DFT results

Calculations on orthorhombic AlPbZnZr (space group #47) (-1.6% equibiaxial strain in (001)) with optB86b-vdW yield a density of states within about 0.2 eV of the Fermi level of 0.437 states/eV per atom. With HSE, we obtain for BaIn2O4 (space group P21/m) (-1.6% biaxial strain in the (100) plane) a calculated smallest direct gap of 3.959 eV. In the lab, unstrained BaIn2O4 (monoclinic, P21/c) shows a band gap of 2.8 eV (powder, diffuse reflectance). With rev-vdW-DF2, we obtain for trigonal SnHf4S3Se7 (space group #156) (uniaxial strain ε = +1.6% along [1-100]) a calculated smallest direct gap of 1.023 eV. With LDA, we obtain for monoclinic C5H8S3 (space group #15) (remark: doubtful) a hole mass (harmonic mean over directions) of 3.156 m_e. Calculations on rhombohedral Ga2In2AsSb3 (space group #166) with r2SCAN+SOC (remark: doubtful) yield a density of states within about 0.2 eV of the Fermi level of 0.528 states/eV per atom. With GGA-PBEsol, we obtain for orthorhombic Al4RhCoIr (space group #38) (-1% equibiaxial strain in (001)) a volume of 13.8 Å³/atom. With HSE06+BSE, we obtain for triclinic C6H11NO2 (space group #2) (uniaxial strain ε = +1.5% along [010]) (remark: doubtful: a label or description may not fit the structure that was computed) a binding energy of the lowest direct exciton of 3.242 eV. Calculations on trigonal Mg2HgS2Te (space group #156) with HSE yield a volume of 26.8 Å³/atom. Calculations on orthorhombic Pt3Co2IrMo2 (space group #25) with r²SCAN yield a net magnetic moment of 0.59 μB/atom. Calculations on tetragonal Ga5AuRu4 (space group #123) with AM05 yield a calculated band gap of 0.00 eV. Calculations on tetragonal Zn2CdNi2Se5 (space group #119) with r²SCAN yield a density of 5.706 g/cm³, a mean distance to the nearest neighbour of 2.400 Å, a lattice constant a of 4.012 Å, a lattice constant c of 27.32 Å and a mean distance from the Ni site to its 4 nearest neighbours of 2.316 Å. Calculations on rhombohedral Cd2Pb3Se5 (space group #166) with HSE yield a calculated band gap of 1.09 eV.